| Formula | Space group | Case | Theory | Result | experiment |
|---|---|---|---|---|---|
| K3Cl2Br | P-6m2 | on the lattice of Rb3Cl2Br | r2SCAN | calculated band gap 4.50 eV | - |
| CdZn3S4 | P3m1 | +1% biaxial strain in the (0001) plane | Stillinger-Weber (force field) | E(ε) − E(0) 1.837 meV atom⁻¹; half-trace of the in-plane stress tensor (compression negative) 1.429 GPa | - |
| TaMo3CN | Cm | - | PET-OMat-S (machine-learned potential) | volume 12.6 Å³ per atom | - |
| Ge11Si | Cm, No. 8 | - | HSE06 | calculated min. direct gap 0.806 eV | - |
| rhombohedral RbGeI3 | R3m | - | PET-MAD-S 1.6 (machine-learned potential) | volume 44.1 Å³ per atom | RbGeI3 (Pm-3m): volume 43.07 Å³/atom (diffraction) |
| LiMg5O3F5 | R3m | - | PBEsol | heat of formation -3.04 eV atom⁻¹ | - |
| Ta6CN5 | P2/m, No. 10 | at 6 GPa | PBEsol | volume 10.4 Å³ per atom | - |
| GaNaSeTe | P63mc, No. 186 | - | optB88-vdW | average DOS within approximately ±0.2 eV of the Fermi level 0.946 states/eV per atom | - |
| thorutite (Ti2ThO6) | - | - | r2SCAN+D3(BJ) | average high-frequency dielectric constant 5.052; long-wavelength refractive index n∞ averaged over polarisation directions 2.248 | - |
| FeCoO2 | P3m1 | +1.5% uniaxial strain along [0001], other dimensions held | vdW-DF-C09 | average DOS within approximately ±0.4 eV of the Fermi level 1.076 states/eV per atom; degree of spin polarisation around EF -70.94 %; maximum site-projected spin moment 3.644 μB | - |
| wurtzite GaSb | P63mc, No. 186 | +2.4% uniaxial strain along [11-20] | PBE+D3 | lowest optical phonon frequency at Γ (imaginary shown as negative) 78.29 cm-1 | - |
| Zr3Ge3N8 | R3, No. 146 | - | HSE06@PBE | calculated band gap 2.23 eV | - |